{"compound": "SnSiAs2", "space_group": "I-42d", "method": "HSE", "N(E) within ~0.2 eV of EF [states/eV per atom]": 0.050}
{"compound": "CIN", "space_group": "Pmmn", "system": "at 1.5 GPa", "method": "PBEsol+D3(BJ)", "remark": "without LO-TO splitting", "maximum zone-center phonon frequency (no LO-TO splitting) [cm⁻¹]": 2150, "measured": "CIN (R3m) at ambient pressure: highest zone-centre phonon = 2172 cm⁻¹ (78 K, Raman)"}
{"compound": "Fe4Cd3Ge", "space_group": "P4/mmm", "method": "GGA-PBEsol", "polycrystalline shear wave velocity [km s⁻¹]": 2.417, "θD from elastic constants [K]": 332.1}
{"compound": "MnNiSn", "space_group": "F4̄3m", "method": "WC", "net magnetic moment μ [Bohr magnetons per atom]": 1.06}
{"compound": "Sn₃Te₄", "space_group": "P2₁/c", "method": "r²SCAN+rVV10", "ρ [g/cm^3]": 6.254, "mean nearest-neighbour (NN) spacing [angstrom]": 3.012, "unit-cell parameter a [angstrom]": 7.491, "b-axis length [angstrom]": 7.357, "lattice constant c [angstrom]": 8.361, "interaxial angle β in the conventional cell [°]": 92.93}
{"compound": "NiAs-type barium monoxide", "system": "(101̄0)-plane biaxial strain: -2%", "method": "rigid-ion Morse (force field)", "E(ε) − E(0) [meV/atom]": 5.314, "average in-plane normal stress (+ tensile, − compressive) [GPa]": -2.074}
{"compound": "PtS₆V₂", "space_group": "C2/m", "system": "at 3 GPa", "method": "r²SCAN+D3(BJ)", "volume [A^3/atom]": 16.4}
{"compound": "AuPt₉Sn₂", "space_group": "P4/mmm", "system": "+3% biaxial (001) strain at constant perpendicular cell length", "method": "HSE", "theoretical Eg [eV]": 0.00}